Calculated properties

At the PBE+D3(BJ) level, In3GaSe3S (P3m1) (+1.5% biaxial strain in the (0001) plane) shows a V/N of 28.0 Å³ per atom.

Measurements on WB2 (P63/mmc) find a volume of 8.91 Å³/atom (diffraction). At the r²SCAN+rVV10 level, hP12-tungsten diboride (P63/mmc, #194) shows a V/N of 9.1 Å³ per atom.

At the GGA-PBE level, SnGa (Imm2, #44) (-1% biaxial strain parallel to (001)) shows an a-axis length of 5.423 Å, a lattice constant b of 16.51 Å, a c lattice constant of 3.160 Å, a density of 6.636 g cm⁻³, an average nearest-neighbor distance of 2.826 Å and a shortest Ga–neighbor distance in the first coordination shell of 2.711 Å.

At the PBE+D3(BJ) level, MoNbSe4 (P-6m2, #187) shows an a-axis length of 3.349 Å, a c lattice constant of 12.59 Å, a density of 6.850 g cm⁻³ and an average nearest-neighbor distance of 2.561 Å.

At the MACE-MPA-0 (machine-learned potential) level, AuNaC2N2 (R-3, #148) (remark: without LO-TO splitting) shows a maximum zone-center phonon frequency (no LO-TO splitting) of 2205 1/cm.

According to LDA, Pb2Pd (I4/mcm, #140) (+1% biaxial strain parallel to (001)) has a DOS within ~0.2 eV of E_F of 0.502 states/eV per atom.

According to LDA, AlBAs2 (P-3m1, #164) has a V/N of 17.5 Å³ per atom.

According to r²SCAN, a sheet of MoTe2 (+4.8% uniaxial strain along a shortest lattice vector) has a CBM depth below vacuum of 4.17 eV.

At the GGA-PBEsol level, WTiAs2 (Imm2, #44) (-1% biaxial strain parallel to (010)) (remark: without LO-TO splitting) shows a maximum zone-center phonon frequency (no LO-TO splitting) of 348 1/cm.

According to PBE+D3, In2TeSe (R3m) (remark: doubtful: the gap is so narrow that the bands may be crossed or inverted) has a calculated min. direct gap of 0.171 eV.

According to vdW-DF-cx, AlB2N3 (Amm2, #38) has a calculated min. direct gap of 2.540 eV.

According to mBJ, Zr2SrBa3O8 (Amm2, #38) (under uniaxial strain of -1.5% in the [001] direction) (remark: doubtful) has an electron band mass of 0.64 m₀.